trigonal In3GaSb2As2 (space group P3m1, No. 156) by PBEsol0 (remark: doubtful: the k-mesh, or the interpolation on it, may be too coarse) -> theoretical bandgap 0.5 eV
cubic YPdP (space group F-43m, No. 216) by GW (G₀W₀@HSE06) -> theoretical bandgap 1.0 eV
CuAl2-type iron digermanide, ε_biax = +0.8% in the (110) plane by HSEsol -> theoretical bandgap 0.0 eV; vs measured: unstrained FeGe2 (I4/mcm): band gap = 0 eV (metallic, no gap)
orthorhombic SrSnZnSb2 (space group Cmc21, No. 36) by HSE03 -> theoretical bandgap 0.0 eV
monoclinic Bi3SbO2Te4 (space group Cm, No. 8) by HISS+SOC -> theoretical bandgap 0.3 eV
trigonal ZnBeAsH (space group P3m1, No. 156) by DFT (PBEsol) -> theoretical bandgap 0.0 eV
tetragonal MgCd4Se2Te3 (space group I-4m2, No. 119) by DFT (PBEsol) -> theoretical bandgap 0.7 eV
orthorhombic WTaGe2Si2 (space group Amm2, No. 38) by HSEsol -> theoretical bandgap 0.0 eV
rhombohedral MgGa2TiO6 (space group R3, No. 146), in the unit cell of MgAl2TiO6 by DD-PBE0 -> theoretical bandgap 6.0 eV
cubic La4As (space group Pm-3m, No. 221) by HISS+SOC -> theoretical bandgap 0.0 eV
tetragonal Cs2PbClI5 (space group I4mm, No. 107) by HSE06 hybrid DFT (remark: doubtful) -> theoretical bandgap 0.4 eV
W2VSi6 (space group C222) by PBEsol+DMFT -> theoretical bandgap 0.0 eV
CdCN2 (space group R-3m), +3% biaxial strain in the (11-20) plane, other dimensions held by DFT (PBEsol) -> theoretical bandgap 2.0 eV
Sc2C (space group P-3m1), -0.5% biaxial strain in the (0001) plane by HSE06 hybrid DFT -> theoretical bandgap 0.0 eV
tetragonal InB3P4 (space group P-4m2, No. 115) by HISS -> theoretical bandgap 1.0 eV
InAl2N3 (space group P-3m1), at 3 GPa by RS-DDH -> theoretical bandgap 4.0 eV
monoclinic Ag2Al2TeSe3 (space group C2, No. 5) by evGW0@r2SCAN -> theoretical bandgap 2.4 eV
rocksaline MgMoN2, uniaxial strain ε = +1% along [0001] by DFT (PBEsol) -> theoretical bandgap 0.8 eV
B2PAs (space group I-42d), -3% uniaxial strain along [110] by DFT (PBEsol) -> theoretical bandgap 0.8 eV
CdZn4Se2Te3 (space group R3m), -1% uniaxial strain along [1-100] by HSE06 hybrid DFT -> theoretical bandgap 1.1 eV
PbTi2O5 (space group Pmmn) by HSE06 hybrid DFT -> theoretical bandgap 3.7 eV
hexagonal SrHSCl (space group P63mc, No. 186) by HSE06 hybrid DFT -> theoretical bandgap 5.2 eV
trigonal PbHgS2 (space group P3m1, No. 156) by vdW-DF2 -> theoretical bandgap 0.3 eV
NaAlH4 (space group Cmcm) by GAM -> theoretical bandgap 5.0 eV
TiS (space group P-6m2), +0.75% shear strain between [1-100] and [0001] by r2SCAN+D3(BJ)-ATM -> theoretical bandgap 0.0 eV
hexagonal SiGe (space group P-6m2, No. 187) by rev-vdW-DF2+SOC -> theoretical bandgap 0.3 eV; vs measured: Si0.5Ge0.5 (alloy, amorphous): optical gap = 1.45 eV (film, hydrogenated a-Si,Ge:H, about 50 at.% Ge, glow discharge, Tauc plot)
hexagonal In2C (space group P63/mmc, No. 194) by HSE06 hybrid DFT (remark: doubtful) -> theoretical bandgap 0.2 eV
monoclinic GaAlSe3 (space group Cc, No. 9) by r2SCAN+D3(BJ)-ATM -> theoretical bandgap 1.9 eV
trigonal BaInSiH (space group P3m1, No. 156), in the unit cell of BaInGeH by DD-RSH-CAM -> theoretical bandgap 0.9 eV
Cs2TeI6 (space group Fm-3m) by HSE06 hybrid DFT -> theoretical bandgap 2.1 eV; vs measured: optical gap = 1.59 eV (approximate, UV-visible diffuse reflectance)
orthorhombic TaNb2N5 (space group Cmc21, No. 36) by PBE0+SOC -> theoretical bandgap 2.6 eV
trigonal Ba3As6N8O6 (space group P-3, No. 147) by DFT (PBEsol) -> theoretical bandgap 2.9 eV